TbZnB5O10 [P21/c] was studied in r2SCAN meta-GGA, where its cell volume per atom equals 8.9 Å³ per atom. When it is measured, the volume is 9.00 Å³/atom (diffraction).
Within r2SCAN meta-GGA, Ba2RuZn4 [I4/mmm, no. 139] is found to have a cell volume per atom of 28.9 Å³ per atom.
Ba5TeSe4 [Immm] was studied in r2SCAN+rVV10, where its cell volume per atom equals 37.5 Å³ per atom.
La2Pt3AgAl4 [P-4m2, no. 115] was studied in r2SCAN meta-GGA, where its cell volume per atom equals 19.9 Å³ per atom.
Bi2Cu(SeO3)4 [P2_1/c, no. 14] was studied in r2SCAN+U, where its cell volume per atom equals 15.2 Å³ per atom.
CrZrSbO6 [P4_2nm, no. 102] was studied in r2SCAN+U, where its cell volume per atom equals 11.5 Å³ per atom.
Within r2SCAN meta-GGA, EuScAs [I4/mmm, no. 139] is found to have a cell volume per atom of 24.6 Å³ per atom.
Within r2SCAN meta-GGA, Sc2C [Fd-3m, no. 227] is found to have a cell volume per atom of 17.7 Å³ per atom.